r²SCAN+rVV10, against HSE06's band edges run on Al2TeS2 in I41md, P at the S position finished: depth of the donor charge transition level from the CBM = 3.32 eV, acceptor ionization energy of the dopant = 0.83 eV, trap depth of the deepest defect level, relative to the nearest band edge = 0.83 eV
r²SCAN run on gamma2′-AuCd(011) surface finished: γ_surf = 0.70 J/m2
r²SCAN+rVV10 run on delta′-LiAl3 in Pm-3m, (111) surface finished: work function = 4.03 eV
VASP (RPBE) run on −2% strained Pt3Ga/Pt(111) surface at 110 °C finished: d-band center ε_d = -2.03 eV, lowest ΔE for place exchange with the second layer = -0.30 eV, ν_M–CO (atop) = 505 cm⁻¹, desorption T = 411 K, Θ_CO = 0.50 ML
HSE run on TlI (thallium iodide) in Fm-3m finished: computed band gap E_g = 2.75 eV; vs observed: TlI (Cmcm): band gap 2.79 eV
r²SCAN run on zircon-type ScVO4 in I41/amd finished: cell volume per atom = 11.7 Å³/atom; vs observed: volume 11.79 Å³/atom (296 K, diffraction)
a hybrid's calculation of manganese's light (HSE06 ΔSCF on r²SCAN+U's structure, scaled to measurement) run on ZnSnF6 in Pn-3 finished: emission energy E_em of Mn²⁺ = 2.28 eV
r²SCAN+rVV10 run on BaAsS3 in P21/c finished: cell volume per atom = 25.5 Å³/atom
Our DFT code (LDA) run on CF3-terminated Ge(111) at a strain of −0.5% (remark: counted from the hydrogen-terminated face) finished: induced surface stress = -2.64 N/m
r²SCAN run on Li2ZnO2 (lithium zinc oxide) in P-4m2 finished: computed band gap E_g = 3.27 eV
HSE06+D3 run on ScInP2S6 in P21 finished: computed band gap E_g = 1.51 eV
r²SCAN run on Zr5SiSb3(10-10) surface in P63/mcm finished: γ_surf = 1.20 J/m2
r²SCAN run on ordered LiIn0.5Ga0.5S2 in P21 finished: total magnetic moment per atom = 0.00 μB/atom
RPBE run on CaThZr2Sb2 in Pmma, (001) surface (remark: on (001), next to Ca, Sb and Th) finished: dissociative adsorption barrier of gas-phase N2 (RPBE) = 1.40 eV, RPBE energy barrier for N2 dissociation from the molecularly adsorbed state = 1.87 eV, N2 dissociation TS energy (RPBE) = 1.40 eV
r²SCAN run on intermetallic Eu2Pd2In in C2/c finished: ρ_calc = 8.69 g/cm^3, E_compound − E_competing phases = -16 meV atom⁻¹, cohesive energy E_c = 3.76 eV per atom, density of states at the Fermi energy = 0.65 per eV per atom
VASP (r²SCAN) run on silicon-doped GaAs with a dopant concentration of 1×10¹³ cm⁻³ under an applied strain of +0.26% (remark: the next with an even envelope) finished: energy gap to the next level = 10.6 meV